[HSE06@PBE] PtS (P42/mmc), +1.8% shear strain between [110] and [001]: calculated band gap = 1.57 eV; vs observed: PtS (tetragonal, B17, P42/mmc): band gap = 0.64 eV (polycrystal, thermal gap, p-type)
[WC] ordered Sc0.5Ga0.5BN2 (#38): calculated band gap = 1.92 eV
[HSE06@PBE] Be2ZnF6 (#21), (001)-plane biaxial strain: +2.4%, cell clamped out of plane: calculated band gap = 8.36 eV
[DFT-PBEsol] zinc metasilicate (ZnSiO3) (#8): calculated band gap = 1.00 eV
[HSE06@PBE] SnCdO2 (#39): calculated band gap = 1.49 eV
[LAK] LiMnPO4 (P-42c): calculated band gap = 2.83 eV
[HSEsol] Ge5HfN8 (#6): calculated band gap = 2.73 eV
[DFT-HSE06] Ga2AlAs2P (I-4m2): calculated band gap = 1.98 eV
[PBE0@PBE] elpasolite Cs2LiLaI6: calculated band gap = 5.07 eV
[r2SCAN+rVV10] HfGeTe4 (#36), (010) in-plane biaxial strain of +1.5%: calculated band gap = 0.33 eV; vs observed: unstrained HfGeTe4 (Cmc21): band gap = 0.6 eV (UV-vis-NIR absorption)
[DFT-PBE] HfO2, sheet: calculated band gap = 4.90 eV
[LDA+SOC] Ga5AlAs6 (P3m1), -1.2% biaxial strain in the (0001) plane: calculated band gap = 0.45 eV